Computed values

Q: What does r2SCAN give for ordered Ta0.25Nb0.75P (#9) (ordering with Cc symmetry, 38% of pairs unlike)?
A: The density is 7.626 g/cm³, the mean distance to the nearest neighbour is 2.533 Å, the lattice constant a is 9.429 Å, the lattice constant b is 9.429 Å, the lattice constant c is 6.184 Å and the β of the conventional cell is 112.4 °.

Task: estimate the GFN1-xTB (tight binding) result for zinc-blende GaAs (F-43m) (-3% uniaxial strain along [001]).
Answer: lowest optical phonon at the zone centre (negative if imaginary) 215.9 cm⁻¹

Q: What does PBEsol give for Hg2ZnS2Se (#119) (remark: doubtful)?
A: The elastic constant C44 is 22.77 GPa, the Poisson's ratio (Hill average) is 0.372, the longitudinal speed of sound in a polycrystal is 3.505 km/s, the transverse speed of sound in a polycrystal is 1.581 km/s and the elastic Debye temperature is 183.3 K.

Task: estimate the PET-MAD-S 1.6+D3(BJ) (machine-learned potential) result for Bi4Te3SSe2 (Pm) (-2% uniaxial strain along [001]).
Answer: energy relative to the unstrained cell 0.989 meV/atom and uniaxial stress, positive in tension -0.523 GPa

Q: What does PBEsol give for ordered In0.25Ga0.25Al0.5N (#111) (+1.6% strain applied along the [001] axis)?
A: The lattice constant a is 4.536 Å, the lattice constant c is 4.619 Å, the density is 5.146 g/cm³, the mean distance to the nearest neighbour is 1.947 Å, the shortest distance from Al to its first shell of neighbours is 1.915 Å and the longest distance from Al to its first shell of neighbours is 1.915 Å.

Task: estimate the rev-vdW-DF2 result for rhenium molybdenum oxide (ReMoO6) (#38).
Answer: volume 13 Å³/atom

Task: estimate the PBEsol result for TaWRu3Co3 (P4mm).
Answer: volume 13 Å³/atom

Task: estimate the PET-MAD-S 1.6+D3(BJ) (machine-learned potential) result for ordered MoS0.25Se1.75 (#6) (-3% (001) biaxial strain).
Answer: volume 19 Å³/atom

Q: What does PBE give for AlB2-type WB2 (P6/mmm)?
A: The volume is 9 Å³/atom.
As measured, it has a volume of 8.03 Å³/atom (diffraction).

Task: estimate the PBE result for Au3SnSb (P2/m) (remark: doubtful: it includes the strain energy of another functional's geometry).
Answer: formation energy 0.0 eV/atom

Task: estimate the MACE-MPA-0 (machine-learned potential) result for Sr3Al2Sn2 intermetallic (#71) (ε_biax = +4.5% in the (001) plane, all other strains zero).
Answer: energy relative to the unstrained cell 29.91 meV/atom and mean in-plane stress, positive in tension 2.913 GPa

Task: estimate the MACE-MPA-0 (machine-learned potential) result for Pb2HfNbO6 (P4/mmm).
Answer: volume 14 Å³/atom

Q: What does r2SCAN give for HfZr3O8 (Pmmm) (remark: doubtful)?
A: The hole mass (harmonic mean over directions) is 0.709 m_e.

Q: What does PBEsol give for platinum germanide (Pt3Ge) (#12) (under 3 GPa)?
A: The longest distance from Ge to its first shell of neighbours is 2.577 Å and the change in volume is -1.247 %.

Task: estimate the r2SCAN result for ordered GaP0.5As0.5 (#31) (+1% (001) biaxial strain).
Answer: longest distance from Ga to its first shell of neighbours 2.460 Å and strain normal to the (001) plane -0.855 %

Task: estimate the MACE-MPA-0 (machine-learned potential) result for ordered PtP1.75Sb0.25 (#146).
Answer: lowest optical phonon at the zone centre (negative if imaginary) 109.2 cm⁻¹